We ran r2SCAN meta-GGA on Bi$_4$ZnO$_9$ (space group #13) and found that its formation energy is -1.11 eV per atom.
When ThRh$_2$In$_2$ (space group #36) is calculated with rev-vdW-DF2, the formation energy is -0.61 eV per atom.
When Ti3SnO8 (space group P2/m) is calculated with r2SCAN meta-GGA, the formation energy is -2.94 eV per atom.
When Sc5CS4 (space group I4/m) is calculated with r2SCAN meta-GGA, the formation energy is -1.90 eV per atom.
We ran DFT (PBEsol) on La$_3$InC (space group #221) and found that its formation energy is -0.31 eV per atom.
We ran r2SCAN+rVV10 on AgBi$_2$Se$_3$Cl (space group #11) and found that its formation energy is -0.54 eV per atom.
Experimentally, LaZn (Pm-3m) has a formation enthalpy of -59.99 kJ/mol (powder, 298 K, solution calorimetry in liquid tin). We ran r2SCAN meta-GGA on CsCl-type LaZn (space group #221) and found that its formation energy is -0.33 eV per atom.
As measured, Ga2Se3 (phase not stated) has a formation enthalpy of -406 kJ/mol, or -0.8416 eV/atom. We ran r2SCAN meta-GGA on Ga$_2$Se$_3$ (space group #109) and found that its formation energy is -0.69 eV per atom.
We ran r2SCANh on CsYO$_2$ (space group #194) and found that its formation energy is -2.89 eV per atom.
We ran r2SCAN meta-GGA on BaPd$_3$Au$_2$ (space group #191) and found that its formation energy is -0.51 eV per atom.
We ran r2SCAN meta-GGA on ilmenite-type MgSnO3 (space group R-3) and found that its formation energy is -2.32 eV per atom.
We ran r2SCAN meta-GGA on Mn$_2$Ir (space group #65) and found that its formation energy is -0.42 eV per atom.
We ran r2SCAN meta-GGA on Sc$_3$AsTe$_2$ (space group #12) and found that its formation energy is -1.44 eV per atom.
When Ba5O4 (space group I4/m) is calculated with r2SCAN meta-GGA, the formation energy is -2.39 eV per atom.
When Zr$_3$SiO$_8$ (space group #121) is calculated with r2SCAN+rVV10, the formation energy is -3.61 eV per atom.
When Y4Ti3O12 (space group P1) is calculated with r2SCAN meta-GGA, the formation energy is -3.65 eV per atom.
When Ba$_4$Ag$_3$Mn$_2$O$_4$Se$_4$ (space group #72) is calculated with r2SCAN meta-GGA, the formation energy is -1.80 eV per atom.
We ran r2SCAN meta-GGA on CaY$_2$Ge$_4$O$_{12}$ (space group #67) and found that its formation energy is -2.60 eV per atom.
Measurements on NiIn (P6/mmm) find a formation enthalpy of -47.3 kJ/mol, or -0.245 eV per atom (at 298 K). We ran r2SCAN meta-GGA on delta-NiIn and found that its formation energy is -0.11 eV per atom.
We ran r2SCAN meta-GGA on Sr$_3$Ni$_4$Zn$_4$ (space group #71) and found that its formation energy is -0.06 eV per atom.
When Bi4MgO9 (space group P2/c) is calculated with HSE06 hybrid DFT, the formation energy is -1.11 eV per atom.
When Ag2MgGeS4 (space group Pc) is calculated with r2SCAN meta-GGA, the formation energy is -0.66 eV per atom.
We ran r2SCAN+rVV10 on HfGe$_2$ (space group #63) and found that its formation energy is -0.52 eV per atom.
When MoIrSi (space group Pnma) is calculated with r2SCAN meta-GGA, the formation energy is -0.57 eV per atom.
When YScSe$_2$ (space group #160) is calculated with r2SCAN+rVV10, the formation energy is -1.93 eV per atom.
We ran r2SCAN+rVV10 on Cs2TeSe3 (space group P21/c) and found that its formation energy is -0.86 eV per atom.
We ran r2SCAN+U on CaLa$_2$Cu$_2$O$_6$ (space group #139) and found that its formation energy is -2.61 eV per atom.
We ran r2SCAN meta-GGA on CaMgSn (space group #62) and found that its formation energy is -0.65 eV per atom.
When PdAl2 (space group Fm-3m) is calculated with r2SCAN meta-GGA, the formation energy is -0.63 eV per atom.
We ran r2SCAN+U on CaCu$_2$O$_3$ (space group #65) and found that its formation energy is -1.61 eV per atom.
We ran r2SCAN+rVV10 on Bi$_2$Sn$_2$Te$_5$ (space group #164) and found that its formation energy is -0.28 eV per atom.
We ran r2SCAN meta-GGA on Sc$_5$SbSe$_4$ (space group #71) and found that its formation energy is -1.66 eV per atom.